First-principles data

CaNi4O8 (R-3m), Sb(Ni) (site 1 of 2), Sb doping level: 25%
functional: PBEsol
lattice parameter a: 5.860 Å
c-axis length: 16.23 Å
mean dopant-site bond length (CN = 6): 2.004 Å
lattice volume change on a per-atom basis: 5.814 %

HMnNiO3 (Cmc21), Al substituting for Mn, 1 in 4
functional: HSE06
lattice parameter a: 2.838 Å
unit-cell edge length b: 14.50 Å
c-axis length: 5.271 Å
mean dopant-site bond length (CN = 5): 1.873 Å
lattice volume change on a per-atom basis: -1.522 %

TaNi7 (Fm-3m)
functional: r2SCAN
lattice parameter a: 7.133 Å

InGa3PAs3 (P1), Se substituting for As (next to 2 Ga and 2 In), 1 in 12
functional: r2SCAN
lattice parameter a: 4.055 Å
unit-cell edge length b: 7.027 Å
c-axis length: 7.067 Å
mean dopant-site bond length (CN = 4): 2.612 Å
lattice volume change on a per-atom basis: 1.282 %

U2RhSi3 (P6/mmm)
functional: PBEsol
lattice parameter a: 8.163 Å
c-axis length: 3.678 Å

CaMg5Sc4 (P4/mmm), Lu(Sc) (next to 8 Mg and 6 Sc), on 1 of 16 sublattice sites
functional: r2SCAN
lattice parameter a: 3.652 Å
c-axis length: 18.64 Å
mean dopant-site bond length (CN = 14): 3.366 Å
lattice volume change on a per-atom basis: 0.501 %

MgScPd6 (P4/mmm)
functional: r2SCAN
lattice parameter a: 3.959 Å
c-axis length: 7.888 Å
calculated density: 9.505 g/cc
average nearest-neighbor distance: 2.790 Å
Pd–neighbour distance averaged over the 12 closest atoms: 2.796 Å

M'-YTaO4
functional: r2SCAN
lattice parameter a: 5.121 Å
unit-cell edge length b: 5.466 Å
c-axis length: 5.311 Å
calculated density: 7.506 g/cc
average nearest-neighbor distance: 1.979 Å
conventional unit cell angle β: 96.45 degrees
observed: a = 5.109, c = 5.296 Å (powder, synchrotron X-ray diffraction, on the paper's own axes); YTaO4 (M' monoclinic, P2/c): density = 7.55 g/cm³ (lightly doped phosphor)

zinc-blende CdS (F-43m)
functional: r2SCAN
lattice parameter a: 5.888 Å
observed: a = 5.832 Å (X-ray diffraction)

Mg3Co4Si4 (I-43m)
functional: r2SCAN
lattice parameter a: 6.842 Å

Ruddlesden-Popper Sr3Mn2O7, Fe(Mn), on 1 of 8 sublattice sites
functional: r2SCAN
remark: not the ground state
lattice parameter a: 3.812 Å
c-axis length: 19.99 Å
mean dopant-site bond length (CN = 6): 1.903 Å
lattice volume change on a per-atom basis: 0.354 %

VCr2AlB4 (Pmmm), Mn(Cr), on 1 of 8 sublattice sites
functional: r2SCAN
lattice parameter a: 2.935 Å
unit-cell edge length b: 2.935 Å
c-axis length: 8.055 Å
mean dopant-site bond length (CN = 6): 2.149 Å
lattice volume change on a per-atom basis: -0.407 %